DFT results

crystal; space group; case; theory; remark; result; observed
monoclinic ordered MoS1.5Se0.5; #8; two-dimensional crystal, 2 ML; rev-vdW-DF2; -; electron band mass 0.56 m₀; -
WRuO4; P-421m; (100) surface, 7.1 Å film; r²SCAN; -; electron affinity (EA) 5.57 eV; -
cubic ZnRh2O4 (zinc rhodate); #227; neutral vacancy on the O sublattice, 56-atom supercell, referenced to the pure elements; RPBE; doubtful: it includes the strain energy of another functional's geometry; defect formation enthalpy ΔHf 2.29 eV; -
orthorhombic InI (indium monoiodide); #63; two-dimensional crystal, layer count 1; PBE0@PBE; -; theoretical E_gap 3.58 eV; -
(10-10) rhombohedral AgLiCl2 surface; #166; 5.4 Å thick film; PBEsol; -; "mean distance to the closest neighbouring atom 2.409 Å; film thickness t from the outermost nuclear positions 4.584 Å; shortest interatomic distance 2.274 Å"; -
HfTiS2Se2; -; two-dimensional crystal; rev-vdW-DF2; -; electron work function 5.57 eV; -
(001) titania-II surface; -; 9.8 Å thick film; HSE06; -; theoretical E_gap 4.02 eV; TiO2 (Pbcn): optical gap = 3.18 eV (nanostructure, roughly, taken as an indirect gap, at an unstated temperature, by EELS and diffuse reflectance, on a nanocrystalline powder)
wurtzite GaN; P63mc; P substituting for N, 1 in 18; PBE0@PBE; -; "theoretical widest DOS gap near the Fermi level EF 3.067 eV; theoretical highest occupied to lowest unoccupied eigenvalue gap 3.067 eV"; undoped GaN (hexagonal, P63mc): band gap = 3.4 eV
HfTiN2; P4/mmm; (110) surface, 6.5 Å film; PET-MAD-S 1.6 (machine-learned potential); -; surface energy per unit area 1.38 J/m^2; -
CoPd3; Pm-3m; (111) surface, 8.9 Å film; EAM (force field); -; surface energy per unit area 1.59 J/m^2; -
IrCoSi2; P21; -; PET-OMat-S (machine-learned potential); without LO-TO splitting; highest Γ-point phonon frequency 414 cm^-1; -
PbSiGe2; Cm; -; LDA; -; DOS near EF (about ±0.2 eV) 0.087 states/eV per atom; -